Computed values

Crystal & Space group & Case & Method & Result & expt. \\
\hline
FeGa₂(PO₄)₃ & C2 & - & r2SCAN+U & spontaneous polarization P_s 0.7 μC/cm²; barrier height for polarisation switching, upper bound 40.1 meV atom⁻¹; potential-well depth of the polar phase (upper limit) 40.1 meV atom⁻¹; energy of the nonpolar reference structure relative to the polar phase 40.1 meV atom⁻¹ & - \\
AuIrF6 & P-1 & - & r2SCAN+rVV10 & energy above the hull (EAH) 41 meV atom⁻¹; cohesive energy (E_coh) 3.49 eV/atom; mass per unit volume 7.67 g/cm3; energy of formation including the spin-orbit interaction -1.417 eV/atom & - \\
Ba₂PtO₃ & Immm & - & HSE06 + SOC & σ_a/τ (undoped, 900 K) 0.00018 ×10¹⁸ per Ω m s; intrinsic b-axis conductivity per unit relaxation time (σ_b/τ) at T = 900 K 0.0018 ×10¹⁸ per Ω m s; c-axis electrical conductivity per relaxation time σ/τ of the undoped material at 900 K 2.9e-05 ×10¹⁸ per Ω m s & - \\
tribarium diantimonide & P3̄m1 & at 300 K & r2SCAN+rVV10 & frequency at 50% cumulative lattice thermal conductivity for 100 nm grains 38 1/cm; frequency at 90% cumulative lattice thermal conductivity for 100 nm grains 93 1/cm & - \\
ScNbIr₂Sb₂ & Pmn2₁ & conduction-band electrons & HSE06 + SOC & S (300 K, doping 1e+18 cm⁻³) -452 uV/K; S (300 K, doping 1e+19 cm⁻³) -262 uV/K; S (300 K, doping 1e+20 cm⁻³) -124 uV/K; S (300 K, doping 1e+21 cm⁻³) -32 uV/K & - \\
BaPdF₄ & I4/mcm & - & r²SCAN & root-mean-square displacement of Ba along one axis at 0 K 0.040 Å; root-mean-square displacement of Pd along one axis at 0 K 0.039 Å; root-mean-square displacement of F along one axis at 0 K 0.070 Å & - \\
NaCa₄(BO₃)₃ & Ama2 & conduction-band electrons & HSE06 + SOC & S (900 K, doping 1e+18 cm⁻³) -562 uV/K; S (900 K, doping 1e+19 cm⁻³) -365 uV/K; S (900 K, doping 1e+20 cm⁻³) -179 uV/K & - \\
Cu₃AuS₂ & P1 & - & r²SCAN & F_vib(50 K) 30 meV atom⁻¹; F_vib(100 K) 24 meV atom⁻¹; F_vib(200 K) 0.0 meV atom⁻¹; F_vib(298 K) -35 meV atom⁻¹; F_vib(600 K) -183 meV atom⁻¹; F_vib(1000 K) -439 meV atom⁻¹ & - \\
Zn₂Ga₂O₅ & R3m & - & r²SCAN & Fröhlich α (electrons) 1.15; electron polaron binding energy E_p 79 meV; m*_pol (electron) 0.29 m₀; mean LO phonon frequency ω_LO 67 meV & - \\
SmBi2O4I & P4/mmm & - & r²SCAN & total (electronic + ionic) dielectric constant 27.7 & - \\
antiperovskite Ca₃PN & Pnma & - & r²SCAN & mean atomic volume 20.9 Å³ per atom & Ca3PN (Pm-3m): volume = 21.16 Å³/atom (diffraction) \\
La₃NiInS₇ & P6₃ & at 300 K & r²SCAN & lattice thermal conductivity κ_L 1.2 W/m·K; lattice thermal conductivity κ_pure of isotopically pure material 1.2 W/m·K; lattice thermal conductivity including grain-boundary scattering (100 nm grains) 0.92 W/m·K; phononic thermal diffusivity 0.76 mm²/s; isochoric heat capacity Cv 1.63 MJ/(m³ K); mode-heat-capacity-weighted average anharmonic linewidth as a percentage of frequency 2.8 & - \\